DFT results

cubic BaPbNb₂O₆ (Fm3̄m, cubic) by vdW-DF-cx => bulk elastic modulus 188 GPa
monoclinic CoFe (C2/m, monoclinic) by r²SCAN (remark: doubtful: it includes the strain energy of another functional's geometry) => ΔEf -0.13 eV per atom
trigonal PbGe₇ (P3m1, trigonal) by PBEsol => density 5.963 g cm⁻³, mean nearest-neighbour distance 2.492 Å, lattice constant a 4.107 Å, c 13.64 Å, average distance from the Pb site to its 4 nearest neighbors 2.660 Å
Fe2CoNiB2 (Pma2) by PBEsol => ΔEf -0.32 eV per atom
orthorhombic Ag₃AuS₂ (Ibam, orthorhombic) by HSE06 (remark: doubtful: the step to a band edge, which was taken from another method's bands, may not hold here) => calculated minimum direct band gap 0.933 eV
orthorhombic Hf₃WSi₈ (Amm2, orthorhombic) by r²SCAN => V/N 15.6 Å³ per atom
trigonal CdHgZn₂S₄ (P3m1, trigonal), biaxially strained by +2% in the (0001) plane by PBEsol => V/N 22.6 Å³ per atom
cubic HgTe by PBE => ΔEf -0.20 eV per atom [experiment: formation enthalpy = -32.2 kJ/mol, or -0.167 eV/atom (cubic, 298 K)]
ZrTiH2 (Pmm2) by PET-OMat-S (machine-learned potential) => V/N 11.6 Å³ per atom
rhombohedral Ag₂NiO₂ (R3̄m, rhombohedral) by PBEsol => N(E) within ~0.2 eV of EF 0.547 states/eV per atom, spin polarization P close to the Fermi level 46.88 %, largest local magnetic moment (spin contribution) 0.379 Bohr magnetons
trigonal Al₄PAs₂Sb (P3m1, trigonal) by PBEsol => density 3.586 g cm⁻³, mean nearest-neighbour distance 2.457 Å, lattice constant a 4.053 Å, c 13.36 Å, average distance from the Al site to its 4 nearest neighbors 2.492 Å
wurtzite GaAs by GW (G0W0 from PBE) => calculated band-gap energy 1.28 eV [experiment: GaAs (F-43m): band gap = 1.42 eV (300 K, bulk)]
orthorhombic V₂GeO₄F₂ (Pnma, orthorhombic), biaxially strained by -2% in the (100) plane by r²SCAN => net spin moment 0.44 μ_B/atom
trigonal CTi₃O₈ (P3m1, trigonal) by RPBE => effective mass of electrons 1.33 m₀
CrSe2 (Pa-3) by r2SCAN+rVV10 => N(E) within ~0.4 eV of EF 0.356 states/eV per atom, spin polarization P close to the Fermi level 16.79 %, largest local magnetic moment (spin contribution) 2.909 Bohr magnetons, ΔE vs. 1T structure 43.55 meV per atom
rhombohedral Ge₃Si₂ (R3m, rhombohedral) by MACE-MPA-0 (machine-learned potential) => V/N 22.0 Å³ per atom
zinc-blende CdS (F4̄3m, cubic) by PBE => Poisson's ratio νH in the Hill approximation 0.354, speed of sound (longitudinal, polycrystalline) 4.085 km/s, vt (polycrystal) 1.944 km/s, Debye temperature from elastic constants 219.4 K [experiment: CdS (P63mc): longitudinal speed of sound = 4.25 km/s (single crystal, low temperature, resonant Brillouin scattering); CdS (hexagonal, P63mc): Poisson's ratio = 0.38 (polycrystal, 293 K), Debye temperature = 215 K; CdS (wurtzite, P63mc): transverse speed of sound = 1.84 km/s]
WMo2 (P-3m1), +1% biaxial strain in the (0001) plane, other dimensions held by r²SCAN => calculated band-gap energy 0.00 eV
ZrTiSe4 (P-4m2) by PBEsol => V/N 21.9 Å³ per atom [experiment: ZrTiSe4 (P2/m): volume = 23.13 Å³/atom (diffraction)]
cubic SrRu₂SnO₆ (Fm3̄m, cubic) by SevenNet-0 (machine-learned potential) => V/N 12.5 Å³ per atom
AlB2-type TaB₂ (P6/mmm, hexagonal), at 6 GPa by PBEsol => N(E) within ~0.2 eV of EF 0.325 states/eV per atom, average vF 9.005 10⁵ m/s
PbCuSe2 (P4/mmm) by PBEsol => ΔEf -0.06 eV per atom
Mg4As2S (P3m1), P3m1 order with 25% unlike pairs by r²SCAN => N(E) within ~0.4 eV of EF 0.273 states/eV per atom
trigonal HfVTiN₃ (P3m1, trigonal) by SCAN (remark: doubtful: it includes the strain energy of another functional's geometry) => ΔEf -1.67 eV per atom
rhombohedral Mn₂SeTe (R3̄m, rhombohedral) by PBEsol => V/N 20.4 Å³ per atom
cubic Al₄As₃P (P4̄3m, cubic) by LDA => wavenumber of the lowest-lying optical phonon at the Brillouin zone centre (negative if imaginary) 95.98 cm-1
2H-SiC (P63mc), -0.5% uniaxial strain along [11-20] by EDIP (force field) => strain-induced change in total energy 0.324 meV per atom, applied uniaxial stress (σ > 0 for tension) -1.978 GPa
monoclinic MgCdZn₂O₄ (Pm, monoclinic), biaxially strained by +0.8% in the (001) plane by PBE => V/N 13.5 Å³ per atom
GeBi4Te7 (P-3m1), +1.2% uniaxial strain along [11-20] by rev-vdW-DF2 => mean lateral strain ε_lat -0.385 %
orthorhombic ScPb₂BiO₆ (Imm2, orthorhombic) by PBE => calculated minimum direct band gap 1.619 eV
rhombohedral RbBiO₂ (R3̄m, rhombohedral) by MACE-MPA-0 (machine-learned potential) => wavenumber of the lowest-lying optical phonon at the Brillouin zone centre (negative if imaginary) -80.91 cm-1
α-AlF₃ by PBEsol => calculated minimum direct band gap 7.698 eV [experiment: band gap = 11.0 eV (approximate value)]